DFT results

| Compound | Space group | Functional | Compression modulus [GPa] | experimental value |
|---|---|---|---|---|
| Mn5Co3 | Im-3m | r2SCAN+rVV10 | 157 | - |
| AgCuVO4 | Pnma | r2SCAN+U | 96 | - |
| ordered Cs0.5Li3.5P2O7 | P-1 | r2SCAN meta-GGA | 57 | - |
| Mg2NiIrO6 | R3 | r2SCAN+U | 165 | - |
| Y3Ge4 | Cmcm | r2SCAN meta-GGA | 80 | - |
| Ti3Cu4 | I4/mmm | GGA-PBEsol | 152 | - |
| Sc5As2Se | Pnma | r2SCAN+rVV10 | 94 | - |
| InRe4C14O14I3 | P-1 | r2SCAN+rVV10 | 5 | - |
| YBrF2 | R-3m | r2SCAN meta-GGA | 33 | - |
| LaAgTe2 | P2/m | r2SCAN+rVV10 | 38 | - |
| InSbSe | Pnma | r2SCAN+rVV10 | 29 | - |
| kesterite Cu2ZnSnSe4 | - | r2SCAN+rVV10 | 68 | - |
| TaPt6Zn | P4/mmm | r2SCAN meta-GGA | 254 | - |
| Sc6WO12 | R-3 | r2SCAN meta-GGA | 181 | - |
| TiTa2AlC2 | P6_3/mmc | r2SCAN meta-GGA | 216 | - |
| TiSb2 | I4/mcm | r2SCAN+rVV10 | 98 | bulk modulus = 91 GPa (CuAl2-type, resonant ultrasound spectroscopy) |